First-principles data

Pt5NiCu4 (space group P4/mmm) by DFT-r2SCAN => volume 13 Å³ per atom
Hf3TaSb4 (space group R3) by HISS => volume 21 Å³ per atom
SrScAgTe3 (space group P21/m) by DFT-HSE06 => volume 30 Å³ per atom
TiRu2Ge (space group Fm-3m) by PET-OMAD-S (machine-learned potential) => volume 14 Å³ per atom
Sr2CdAs2 (space group Cmc21) by SevenNet-l3i5 (machine-learned potential) => volume 30 Å³ per atom [experimental value: volume = 28.52 Å³/atom (150 K, diffraction)]
WTi3Mo2C6 (space group C2/m) by PET-OMat-S (machine-learned potential) => volume 10 Å³ per atom
Sc4HfN4 (space group R-3m) by DFT-r2SCAN => volume 13 Å³ per atom
β-RuP4 (space group P-1) by DFT-r2SCAN => volume 16 Å³ per atom [experimental value: volume = 15.44 Å³/atom (diffraction)]
MoW2Mn6Si3 (space group C2/m) by BEEF-vdW => volume 12 Å³ per atom
In4AsP3S4 (space group Cm) by DFT-r2SCAN => volume 21 Å³ per atom
PbCGe2Si6 (space group Cm) by SOGGA => volume 19 Å³ per atom
HfZrSi4 (space group P-1) by DFT-HSE06 => volume 16 Å³ per atom